Simulation summary

TaRuSi (Pnma); PET-MAD-S 1.6 (machine-learned potential); G_H 76.64 GPa; E_VRH 205.2 GPa; ν_VRH 0.339; polycrystalline longitudinal sound velocity 5.158 km s⁻¹; transverse elastic wave velocity in the polycrystal 2.546 km s⁻¹; θ_D from elastic constants 348.8 K; vs experimental value: TaRuSi (orthorhombic TiFeSi type, Ima2): Debye temperature = 296 K (ceramic, calorimetric, low-temperature specific heat)